compound; symmetry; system; method; remark; result; experimental value
Ti4Ir4Si3Ge; Pm; -; HSE; -; theoretical band gap 0.00 eV; -
cooperite (PtS); -; -; HISS; -; "theoretical widest gap near the Fermi level 2.300 eV; theoretical gap between filled and empty levels 2.300 eV"; optical gap 0.8 eV (tetragonal, B17, polycrystal)
SiGe; #11; -; HSE; -; "theoretical widest gap near the Fermi level 0.974 eV; theoretical gap between filled and empty levels 0.974 eV"; Si0.5Ge0.5 (alloy, amorphous): optical gap 1.45 eV (film, hydrogenated a-Si,Ge:H, about 50 at.% Ge, glow discharge, Tauc plot)
HfMg₂O₄; #12; (1 0 0) slab, d_slab = 10.6 Å; HSE; -; theoretical smallest direct gap 5.727 eV; -
HgMg2ZnTe4; Pmm2; -; PET-OMat-S (machine-learned potential); -; formation energy -0.59 eV/atom; -
beta-Lu₂Si₂O₇; -; -; HSE; -; "theoretical widest gap near the Fermi level 6.536 eV; theoretical gap between filled and empty levels 6.536 eV"; optical gap 7.15 eV (10 K, exciton peak in synchrotron VUV luminescence excitation)
ZnSnO₂; #2; (0 0 1) slab, d_slab = 13.3 Å; r²SCAN; -; ionization potential 5.44 eV; -
ZnCaPH; #166; (11-20) slab, d_slab = 9.9 Å; GGA-PBEsol; -; electron affinity 3.06 eV; -
γ-TeO₂; -; -; HSE; doubtful: two programs disagree under PBEsol; lattice constant b 4.910 Å; a = 4.351, b = 4.898, c = 8.576 Å (diffraction, on the paper's own axes)
CuIr₄Ca₂Ge₃; #21; aluminum at the germanium position (4-fold site), 1 in every 9 substituted; mBEEF; -; density of states within about 0.4 eV of the Fermi level 0.372 states/eV per atom; -
Mg3Au4Zn; P4/mmm; (110) surface, 4.6 Å film; GGA-PBEsol; -; density of states within about 0.2 eV of the Fermi level 0.389 states/eV per atom; -
antifluorite Li₂O; -; -; HSE; -; formation energy -1.89 eV/atom; formation enthalpy -596 kJ/mol (298 K)
PbHgO₃; #148; (11-20) slab, d_slab = 8.7 Å; LDA; -; electron affinity 6.64 eV; -
CaTaNbRu3; I4/mmm; -; mBEEF; -; volume 17.1 Å³/atom; -
CuLaCaTe₃; #11; (0 0 1) slab, d_slab = 9.6 Å; MACE-MPA-0 (machine-learned potential); -; surface energy 0.22 J/m2; -
Cu₇Cr; #225; neutral copper on the chromium site, supercell size: 32 atoms, chemical potential limit: Cu-rich; GGA-PBEsol; -; formation energy -0.05 eV; -
Cu₂NiCo; #166; -; r²SCAN; doubtful: it includes the strain energy of another functional's geometry; formation energy 0.07 eV/atom; -
2H-NbS2; P63/mmc; Sb substituting for Nb, 1 in 8; optB86b-vdW; -; density of states within about 0.4 eV of the Fermi level 0.610 states/eV per atom; -
stannite Cu2ZnGeSe4; I-42m; Ga substituting for Zn, 1 in 4; r²SCAN; -; substitution energy 0.73 eV; -
WNb₃Se₈; #8; -; rVV10; -; theoretical band gap 0.00 eV; -
ZnW₄Ta₅; #123; (1 0 1) slab, d_slab = 9.5 Å; r²SCAN; -; surface energy 3.43 J/m2; -
PdNi₄Fe₃; #65; -; WC; doubtful: it includes the strain energy of another functional's geometry; energy of mixing from Fe3Pd5 and Fe3Ni5 in the Cmmm structure 20.14 meV/atom; -
Pd₄Rh; #166; (10-11) slab, d_slab = 7.1 Å; GGA-PBEsol; doubtful: the average over energy may be far from the value at the Fermi level itself, and can even change the other way; density of states within about 0.2 eV of the Fermi level 1.926 states/eV per atom; -
NiPt₂Ge₄; #166; neutral germanium monovacancy (6-fold site), 28-atom supercell, elemental reference states; GGA-PBEsol; -; formation energy 1.94 eV; -
IrSr₄S₆; #167; -; r²SCAN; doubtful: the average over energy may be far from the value at the Fermi level itself, and can even change the other way; density of states within about 0.4 eV of the Fermi level 0.556 states/eV per atom; -
ZnRuSrP; #129; -; GGA-PBEsol; -; density of states within about 0.4 eV of the Fermi level 0.453 states/eV per atom; -
TaS₂; #166; bromine at the sulfur position (site 2 of 2), 1 in every 16 substituted; HSE06+D3(BJ); -; density of states within about 0.4 eV of the Fermi level 0.357 states/eV per atom; -
MgC₂; #136; (1 1 0) slab, d_slab = 13.9 Å; HSE; -; theoretical smallest direct gap 3.626 eV; -
B2 CuPd; #221; aluminum at the copper position, 1 in every 16 substituted; LDA; -; density of states within about 0.4 eV of the Fermi level 0.721 states/eV per atom; -
PtCaSiGe₂; #107; -; r²SCAN; -; "lattice constant a 4.379 Å; lattice constant c 9.904 Å"; -
Ni₂RhHf; #123; palladium at the rhodium position, 1 in every 8 substituted; N12; doubtful: it includes the strain energy of another functional's geometry; substitution energy -0.09 eV; -
InSc₃O; #221; neutral oxygen monovacancy, periodic cell with 35 atoms; r²SCAN; -; "mean outward shift of the defect site's first shell of neighbours 0.010 Å; largest shift of a host atom 0.029 Å"; -